| compound | symmetry | case | functional | remark | result | experimental value |
|---|---|---|---|---|---|---|
| Ta2Nb2VC5 | Imm2 | - | PET-OMat-S (machine-learned potential) | - | atomic volume 10.9 A^3/atom | - |
| Cu3Au3Sn2 | R-3m | - | GGA-PBEsol | - | D(E) averaged from about 0.2 eV below to about 0.2 eV above EF 0.257 states/eV per atom | - |
| Na3Cl2Br | I4/mmm | - | PW91 | without LO-TO splitting | highest Γ-point phonon frequency 176 cm-1 | - |
| Zr3Ag | Pm-3m | - | GGA-PBE | without LO-TO splitting | highest Γ-point phonon frequency 188 cm-1 | - |
| ZrO2 | P42/nmc | - | GW (G0W0@LDA) | - | calculated minimum direct band gap 5.780 eV | ZrO2 (tetragonal, P42/nmc): smallest direct gap 5.87 eV (film, nanostructure, 5 nm layers in Al2O3 nanolaminate, Al2O3 absorption subtracted, optical transmission and reflection) |
| Hf3Si3N8 | R-3m | - | HSE06 hybrid DFT | - | calculated minimum direct band gap 3.003 eV | - |
| TaNbCo4 | F-43m | - | PET-OMat-S (machine-learned potential) | - | frequency of the lowest Γ-point optical mode (negative values denote imaginary frequencies) 24.81 cm-1 | - |
| LaLu2NbO7 | Cmcm | - | GGA-PBE | - | formation energy -3.41 eV atom⁻¹ | - |
| argutite (GeO2) | - | +3% biaxial strain in the (001) plane | GGA-PBE | - | E(ε) − E(0) 14.02 meV per atom; ⟨σ∥⟩ (tension positive) 7.446 GPa | - |
| SrGa2Al2 | Imm2 | - | MACE-MPA-0 (machine-learned potential) | - | atomic volume 21.7 A^3/atom | - |
| GaBSb2 | Cm | - | PET-MAD-S 1.6 (machine-learned potential) | doubtful: it relaxed to a cell whose proportions differ from the given one's by over 8% | formation energy 0.53 eV atom⁻¹ | - |
| Zr3Si3N8 | R3 | - | GGA-PBE | - | calculated E_gap 2.50 eV | - |
| ScGaN2 | P3m1 | - | GGA-PBEsol | without LO-TO splitting | highest Γ-point phonon frequency 617 cm-1 | - |
| Ge2SeTe | R-3m | - | GGA-PBEsol | - | atomic volume 23.6 A^3/atom | - |
| Bi2FeNiO6 | R3 | +2.25% uniaxial strain along [0001] | GGA-PBEsol | - | D(E) averaged from about 0.2 eV below to about 0.2 eV above EF 0.492 states/eV per atom; spin polarisation in the vicinity of the Fermi level -97.46 %; maximum atom-resolved spin moment 1.978 μB; E(ε) − E(0) 1.940 meV per atom; tension-positive uniaxial stress 2.597 GPa | - |
| rock-salt AgF | Fm-3m | - | revPBE | - | atomic volume 16.9 A^3/atom | volume 14.89 Å³/atom (diffraction) |
| RhCu2Al6 | C2/m | - | GGA-PBE | - | shortest bond length from Al to its first coordination sphere 2.499 Å; distance from Al to its farthest first-shell neighbor 3.063 Å | - |
| V5B2Si | I4/mcm | +2% uniaxial strain along [110] | r2SCAN meta-GGA | - | unit cell dimension a 5.804 Å; lattice parameter c 10.66 Å; mass per unit volume 5.631 g cm⁻³; mean distance to the closest neighbouring atom 2.184 Å; shortest bond length from V to its first coordination sphere 2.230 Å; distance from V to its farthest first-shell neighbor 2.666 Å | unstrained V5B2Si (T2, I4/mcm): a = 5.81, c = 10.79 Å (X-ray powder diffraction) |
| ZrSi7C8 | P3m1 | - | RPBE | - | electron band mass 0.34 mₑ | - |
| TaNbVN3 | P3m1 | +3% uniaxial strain along [0001], other dimensions held | r2SCAN meta-GGA | doubtful | D(E) averaged from about 0.2 eV below to about 0.2 eV above EF 0.064 states/eV per atom | - |
| Mg3Cu2O5 | I4/mmm | - | GGA-PBE | - | frequency of the lowest Γ-point optical mode (negative values denote imaginary frequencies) 114.1 cm-1 | - |
| Li2SrTa2S7 | I4/mmm | at 2 GPa | GGA-PBE | - | atomic volume 19.8 A^3/atom | - |
| MoVS2Se2 | P3m1 | +2.4% biaxial strain in the (0001) plane | r2SCAN+rVV10 | - | maximum atom-resolved spin moment 1.076 μB | - |
| Lu2PN | P4/mmm | - | PET-OMat-S (machine-learned potential) | - | atomic volume 17.6 A^3/atom | - |